Calculations on Al2PAs (space group R3m) (at 0.5 gigapascals) with HSE06 yield a calculated band gap of 2.10 eV.
Calculations on LiCuCl2 (space group Pmn21) with HSEsol yield a calculated band gap of 3.38 eV.
With GW (G₀W₀@PBE), we obtain for Al4PSbAs2 (space group I-4) ((001) in-plane biaxial strain of +2.4%) a calculated band gap of 1.54 eV.
With PBE, we obtain for Cu6AlGe (space group Pmm2) ((100) in-plane biaxial strain of +2%) a calculated band gap of 0.00 eV.
Calculations on HgMnTe2 (space group P-3m1) with HSEsol yield a calculated band gap of 0.00 eV.
Calculations on Pb3ZrSn2O9 (space group P-3m1) (cell parameters taken from Pb3ZrTi2O9) with PBE0 yield a calculated band gap of 4.63 eV.
With r2SCAN, we obtain for SbBPAs (space group R3m) a calculated band gap of 0.00 eV.
Calculations on CuCl (space group Fm-3m) with PBE0 yield a calculated band gap of 2.21 eV. In experiments on CuCl (zincblende, F-43m), the band gap is 3.4 eV.
With r2SCAN+rVV10, we obtain for MoRuSi (space group P-62m) a calculated band gap of 0.00 eV.
Calculations on CuScF2Cl2 (space group P4mm) with PBE+D3(BJ) yield a calculated band gap of 0.00 eV.
Calculations on MgPbO2 (space group P4mm) with LDA (VWN) yield a calculated band gap of 1.62 eV.
With PBEsol+D3(BJ), we obtain for Cd3SeTe2 (space group P3m1) (at 6 gigapascals) a calculated band gap of 0.41 eV.
Calculations on GaAlO3 (space group Cm) ((001) in-plane biaxial strain of +1.5%) with r2SCAN yield a calculated band gap of 3.72 eV. As measured, GaAlO3 (alloy, R-3c) has a band gap of 6.45 eV (film, XPS energy-loss onset).
With HSE06@PBE, we obtain for a nanosheet of WMoS4 (uniaxial ΔL/L0 = +2% along the in-plane direction orthogonal to a shortest lattice vector) a calculated band gap of 2.08 eV.
Calculations on Pb2ZrSnO6 (space group I4mm) ((001) in-plane biaxial strain of -0.5%) with HSE03 yield a calculated band gap of 3.24 eV.
Calculations on Sr2TiNbO6 (space group I4/m) with r2SCAN yield a calculated band gap of 0.00 eV.
With HSE06, we obtain for rhombohedral BaTiO3 (space group R3m) ((0001) in-plane biaxial strain of +1%) a calculated band gap of 3.88 eV. Experimentally, unstrained BaTiO3 (P4mm) has a band gap of 3.1 eV (bulk).
With PBEsol, we obtain for Cu2Ni3Sn2 (space group Cm) ((100) in-plane biaxial strain of +2.4%) a calculated band gap of 0.00 eV.
Calculations on Cu2CdPbS4 (space group P4mm) with LDA yield a calculated band gap of 0.00 eV.
Calculations on LaLuNi2O6 (space group Imm2) (no spin) with LDA yield a calculated band gap of 0.00 eV.
With HSE06@PBE, we obtain for Ga3AlO6 (space group R3) ((0001) in-plane biaxial strain of -1.5%) a calculated band gap of 4.91 eV. Experiment gives Al0.5Ga1.5O3 (alloy, monoclinic beta, C2/m) a band gap of 5.15 eV (film, XPS energy loss onset).
With r2SCAN+rVV10, we obtain for ZnAl2P2I2 (space group R3m) a calculated band gap of 0.00 eV.
Calculations on InAlN2 (space group I-42d) with PBE+D3 yield a calculated band gap of 1.42 eV. Experimentally, Al0.5In0.5N (alloy, wurtzite, P63mc) has an optical gap of 2.56 eV (film, sputtered on sapphire, degenerate n-type 10^20-10^21 cm-3, Burstein-Moss shifted).
With PBE+D3(BJ), we obtain for WMoS3Se (space group P3m1) a calculated band gap of 0.76 eV.